Simulation summary

Rb2PdBr5 [P4/mmm] was studied in r²SCAN+rVV10, where its heat of formation equals -1.2 eV atom⁻¹.

Within r²SCAN, Ti2TaVC4 [I4/mmm] is found to have a shear elastic modulus of 218 GPa and a Young's modulus of elasticity of 524 GPa.

SnMnF4 [I4_1md, #109] was studied in PBE+U, where its crystal density equals 4.15 g/cm³.

FrSbPo2 [R-3m] was studied in r²SCAN+rVV10, where its heat of formation equals -0.4 eV atom⁻¹.

ReCrV2B4 [Pmm2, #25] was studied in GGA-PBE, where its bulk elastic modulus equals 304 GPa.

When Ga4Na (I4/mmm) is measured, the volume is 19.96 Å³/atom (diffraction). Within r²SCAN, at 300 K with vibrations, Ga4Na [I4/mmm, #139] is found to have a vibrationally corrected r²SCAN volume at 300 K of 20.01 Å^3/atom.

MnSeO3 [Cc] was studied in a test of r²SCAN+U's magnetic order (no splitting calculated), where its mean AM spin splitting at the HSE06 level equals 0.000 eV.

Within r²SCAN+U, Cr2BiAsO6 [R3, #146] is found to have a net magnetic moment μ of 0.0 Bohr magnetons per atom.

Experiment gives Mg3NF3 (Pm-3m) a volume of 10.71 Å³/atom (diffraction). Mg3NF3 [Pm-3m] was studied in r²SCAN, where its volume per atom equals 11 Å^3/atom.

Within r²SCAN+U, CrTlF4 [P4/mbm, #127] is found to have a largest atom-resolved magnetic moment of 2.37 Bohr magnetons, a net magnetization of 0.00 T and an energy advantage of parallel spin alignment over the best alternative arrangement of -10 meV per magnetic atom.

L12 Fe3Ga [Pm-3m] (transition: Curie) was studied in PBE disordered spins, mean field, where its T_C^MFA (disordered spins) equals 1563 K.

Within r²SCAN+U, Co3F8 [C2/m, #12] is found to have a crystal density of 4.06 g/cm³ and a formation energy with respect to competing phases of 26 meV per atom.

BiAgTe2 [R-3m, #166] (element: Ag) was studied in PBEsol, harmonic, where its lowest non-acoustic phonon frequency at Γ using the PBEsol functional (negative values denote imaginary modes) equals 62 1/cm, its highest Γ-point phonon frequency without LO-TO splitting (PBEsol) equals 117 1/cm, its lowest phonon frequency at cell-doubling q-points (PBEsol, negative if imaginary) equals -20 1/cm, its PBEsol frequency of the most unstable phonon mode (negative, or 0 if no mode is unstable) equals -20 1/cm and its PBEsol highest phonon frequency ω_max equals 132 1/cm.

Within r²SCAN+rVV10, Ca4BiBr5 [C2/m] is found to have a crystal density of 3.86 g/cm³ and a cohesive energy (E_coh) of 3.86 eV atom⁻¹.

CrBiCl6 [P6_3, #173] was studied in r²SCAN+U+rVV10, where its volume per atom equals 28 Å^3/atom.

Within r²SCAN, harmonic, SrTa2O6 [P4/mmm] is found to have a min ω_opt(Γ) (r2SCAN, < 0 if imaginary) of 64 1/cm, a highest optical phonon frequency at the Gamma point calculated with r2SCAN without LO/TO splitting of 906 1/cm, a lowest r2SCAN vibrational frequency among modes that double the unit cell (negative for an imaginary mode) of 31 1/cm, a largest imaginary phonon frequency (r2SCAN, given as negative, 0 if none) of 0 1/cm, an upper limit of the r2SCAN phonon spectrum of 994 1/cm and an average phonon frequency (r2SCAN) of 335 1/cm.

Within r²SCAN, Li2MgGeO4 [Imma] is found to have a crystal density of 4.17 g/cm³, a formation energy with respect to competing phases of 59 meV per atom and a cohesive energy (E_coh) of 4.81 eV atom⁻¹.

Within r²SCAN+rVV10, CuPb2O3 [Ibam, #72] is found to have a net magnetic moment μ of 0.0 Bohr magnetons per atom.

Co7Mn [R-3m, #166] was studied in r²SCAN, where its crystal density equals 8.75 g/cm³, its cohesive energy (E_coh) equals 4.50 eV atom⁻¹ and its density of states at the Fermi level equals 0.82 per eV per atom.

FePO4·H2O [C2/c, #15] was studied in r²SCAN+U+rVV10, where its crystal density equals 3.25 g/cm³ and its formation energy with respect to competing phases equals -25 meV per atom.

Within r²SCAN, BiTi8O7 [Cmmm] (remark: the magnetic order is undecided) is found to have a largest atom-resolved magnetic moment of 0.29 Bohr magnetons, a net magnetization of 0.05 T, a magnitude of the spin polarisation P at the Fermi energy of 26 % and an energy advantage of parallel spin alignment over the best alternative arrangement of 1 meV per magnetic atom.

K3Mn2As2F13 [C2/m] was studied in r²SCAN+U, where its calculated band gap equals 3.6 eV.

CsTl4BrF4 [Cmmm] was studied in r²SCAN+rVV10, where its calculated lowest direct bandgap equals 3.10 eV.

Within r²SCAN+rVV10, FeLi2I4 [P-42m, #111] is found to have a largest atom-resolved magnetic moment of 3.47 Bohr magnetons, a net magnetization of 0.00 T and an energy advantage of parallel spin alignment over the best alternative arrangement of -3 meV per magnetic atom.

Within r²SCAN, Cu4NaS4 [C2/m, #12] is found to have a heat of formation of -0.4 eV atom⁻¹.

CoO2 [P-3m1, #164] was studied in GGA-PBE, where its crystal density equals 4.19 g/cm³, its formation energy with respect to competing phases equals 64 meV per atom, its cohesive energy (E_coh) equals 4.62 eV atom⁻¹ and its density of states at the Fermi level equals 0.64 per eV per atom.

HgTlF3 [Pm-3m, #221] was studied in r²SCAN, where its crystal density equals 8.27 g/cm³, its formation energy with respect to competing phases equals 54 meV per atom and its cohesive energy (E_coh) equals 2.74 eV atom⁻¹.

Within r²SCAN, Na2BrCl3 [R-3m, #166] is found to have a net magnetic moment μ of 0.0 Bohr magnetons per atom.

Within r²SCAN, Fe2CsAs2 [I4/mmm, #139] is found to have a heat of formation of -0.4 eV atom⁻¹.

Within r²SCAN+rVV10, BiCsO2 [P2_1/c, #14] (remark: without LO-TO splitting) is found to have a highest-frequency Γ mode without LO–TO splitting of 606 1/cm.

When Sn2Ag2Ba (I4/mmm) is measured, the density is 7.47 g/cm³ (ThCr2Si2 type, X-ray density, X-ray diffraction). Sn2Ag2Ba [I4/mmm, #139] was studied in GGA-PBE, where its crystal density equals 7.09 g/cm³, its formation energy with respect to competing phases equals -22 meV per atom, its cohesive energy (E_coh) equals 3.06 eV atom⁻¹ and its density of states at the Fermi level equals 0.37 per eV per atom.

Mn4NaKP4 [P4/mmm, #123] was studied in r²SCAN, where its heat of formation equals -0.7 eV atom⁻¹.